Simulation summary

| Formula | Symmetry | System | Functional | Result | experiment |
|---|---|---|---|---|---|
| NbIBr2Cl | C2/m | (001) surface | r²SCAN+rVV10 | surface energy σ 0.12 J/m² | - |
| MgTi₃Co₄ | Im3̄m | - | r2SCAN | mass per unit volume 6.34 g/cm^3; decomposition energy ΔEd (compound minus competing phases) 43 meV/atom; cohesion energy 4.60 eV atom⁻¹; electronic density of states at the Fermi level N(EF) 0.38 per eV per atom | - |
| iron(II) titanate (FeTiO₃) | Cc | - | r²SCAN+U | mean atomic volume 10.5 Å³/atom | FeTiO3 (R-3): volume 10.53 Å³/atom (diffraction) |
| Na₂ZnIn₃ | R3̄m | - | r2SCAN | bulk modulus 35 GPa | - |